Simulation summary

r2SCAN, with HSE06's ε∞ predicts that orthorhombic Gd2WO6 [P212121, #19] has a highest phonon frequency at Γ with the non-analytical term correction of 839 cm-1.
r²SCAN gives zinc-blende ZnS a volume of 19.6 Å³/atom. As measured, ZnS (F-43m) has a volume of 19.78 Å³/atom (diffraction).
a hydrogen-like model (on r2SCAN's band mass) gives an interstitial Ca atom (Ca_{i}) in skutterudite CoAs3 (remark: a hydrogen-like estimate) a position of the defect's donor level below E_CBM of 0.02 eV and a deepest defect level measured from the nearest band edge of 0.09 eV.
r²SCAN predicts that tetragonal LaGa2Al2 (112) [I4/mmm, #139] has a WF of 3.91 eV.
r²SCAN predicts that cubic Ru2BeGe [Fm-3m, #225] has a net spin moment of 0.00 μB/atom.
r²SCAN gives monoclinic CoAu2O5 (001) [C2, #5] (remark: may be polar) a surface formation energy of 0.70 J m-2.
r2SCANh gives AlB15As8P8 [C2] a volume of 13.1 Å³/atom.
HSE gives tetragonal Hg2GeSiP4 [I-4, #82] a theoretical smallest direct gap of 1.43 eV, a theoretical energy gap including spin-orbit interaction of 1.42 eV, a crystallographic density Dx of 5.98 g/cc and an energy relative to competing phases of 0 meV/atom.
r²SCAN gives an interstitial S atom (S_{i}) in orthorhombic Zr4N [Cmce, #64] an E_bind (single S interstitial) of 3.13 eV, an excess volume of the cell with one added S atom over the pristine cell of 15.4 Å3 and a M_tot(host cell + one S atom) − M_tot(host cell) of 0.00 μ_B.
r2SCAN+U gives SmMn2O5 mullite a bulk modulus B of 174 GPa.
r²SCAN gives CsCl-type NiIn a net spin moment of 0.00 μB/atom.
r²SCAN gives tetragonal PrRh2Si2 [I4/mmm, #139] a crystallographic density Dx of 7.79 g/cc, an energy relative to competing phases of -85 meV/atom and a total DOS at the Fermi energy of 0.51 per eV per atom.